DFT results

SrCu5P2 (space group R-3m) was studied in r2SCAN, where its volume per atom equals 17 Å³/atom. Within r2SCAN, ErNbO4 (space group C2/c) is found to have a volume per atom of 12 Å³/atom. Within HSE06, La3Mg2TaO9 (space group P2_1/c) is found to have a volume per atom of 13 Å³/atom. Within HSE06+D3, Sn2Te3 (space group Pnma) is found to have a volume per atom of 30 Å³/atom. Sb2Se (space group P-3m1) was studied in HSE06+D3, where its volume per atom equals 27 Å³/atom. Experiment gives SrBi2O6 (P-31m) a volume of 15.77 Å³/atom (diffraction). Within r2SCAN, SrBi2O6 (space group P-31m) is found to have a volume per atom of 16 Å³/atom. NaCrW2O8 (space group P2/c) was studied in r²SCAN+U, where its volume per atom equals 12 Å³/atom. Bi2Se2S (space group R-3m) was studied in HSE06+D3, where its volume per atom equals 26 Å³/atom.